Computed values

AlB3N4 in Pmm2 by PBE+D3(BJ) => volume 9.9 Å³/atom
NbZr₆N₇ in R3̄m, -1.5% biaxial strain in the (0001) plane by DFT (PBE) => density of states within about 0.4 eV of the Fermi level 0.329 states/eV per atom
RuHfSr₂O₆ in P4/mmm, -1.6% biaxial strain in the (100) plane by DFT (PBE) (remark: doubtful) => density of states within about 0.2 eV of the Fermi level 0.269 states/eV per atom, spin polarisation near the Fermi level -41.38 %, largest spin moment on one atom 1.351 μB, energy relative to the unstrained cell 7.262 meV/atom
CsGeFI₂ in P4/mmm by DFT (PBEsol) => lowest optical phonon at the zone centre (negative if imaginary) -296.0 cm⁻¹
In3GaP3As in Pm by MACE-MPA-0+D3(BJ) (machine-learned potential) => volume 25.1 Å³/atom
In2GaAlO6 in R3, +1.6% biaxial strain in the (0001) plane, other dimensions held by PBE0@PBE => calculated band gap 3.81 eV
indium monotelluride, two-dimensional crystal by DFT (PBE) => mean in-plane Young's modulus of the sheet 41.04 N/m
calcite CaCO3 in R-3c, +1.6% biaxial strain in the (0001) plane by DFT (PBE) => calculated band gap 5.11 eV
Bi2O3 in R-3c, on the lattice of Cr2O3 by vdW-DF-cx => density of states within about 0.2 eV of the Fermi level 0.089 states/eV per atom
GaInPAs in Pmm2, -1% biaxial strain in the (100) plane by DFT (PBE) (remark: without LO-TO splitting) => highest zone-center phonon frequency 311 cm-1
orthorhombic platinum silicide, -4.5% biaxial strain in the (001) plane, other dimensions held by DFT (PBEsol) => density of states within about 0.2 eV of the Fermi level 0.233 states/eV per atom, energy relative to the unstrained cell 93.90 meV/atom, mean in-plane stress, positive in tension -25.04 GPa
cubic Laves phase Cr₂Nb by r2SCAN+rVV10 => calculated band gap 0.00 eV
VWN2 in R-3m, at 20 GPa by WC (remark: doubtful) => density of states within about 0.2 eV of the Fermi level 0.714 states/eV per atom, mean Fermi velocity 3.877 10⁵ m/s
Cr3Si-type PtNb₃, at 4 GPa by LAK => volume 17.9 Å³/atom; vs measured: PtNb3 (Pm-3n) at ambient pressure: volume 17.13 Å³/atom (diffraction)
Cd2FeClBr5 in P3m1, -2.25% biaxial strain in the (0001) plane by rVV10 => lattice constant a 3.834 Å, lattice constant c 18.75 Å, density 4.976 g/cm³, mean distance to the nearest neighbour 2.720 Å, shortest distance from Cl to its first shell of neighbours 2.673 Å, longest distance from Cl to its first shell of neighbours 2.673 Å
CaSrSTe in R3m by rVV10 => formation energy -1.98 eV/atom
Ga₂AsSb in R3m by r2SCAN+rVV10 => density of states within about 0.2 eV of the Fermi level 0.015 states/eV per atom
silver cobalt oxide in R3̄m, +1.5% uniaxial strain along [0001] by DFT (PBEsol) => energy relative to the unstrained cell 2.161 meV/atom, uniaxial stress, positive in tension 4.251 GPa
MgNaAs in P4/nmm, -2.25% biaxial strain in the (001) plane, other dimensions held by r2SCAN+rVV10 => energy relative to the unstrained cell 5.104 meV/atom, mean in-plane stress, positive in tension -2.140 GPa
InLa₃Si in Pm3̄m by DFT (PBE) => volume 37.0 Å³/atom
fluorite-type lutetium dihydride in Fm3̄m, +0.5% biaxial strain in the (111) plane by DFT (r2SCAN) => lowest optical phonon at the zone centre (negative if imaginary) 996.1 cm⁻¹
In₆Se₇ in P2₁/m by DFT (PBEsol) => formation energy -0.48 eV/atom
NiAs-type ZrTe in P63/mmc by DFT-LDA => lowest optical phonon at the zone centre (negative if imaginary) 131.3 cm⁻¹
In₂GeSiO₇ in Cm, +2% uniaxial strain along [010], other dimensions held by HSE06@PBE => calculated band gap 4.07 eV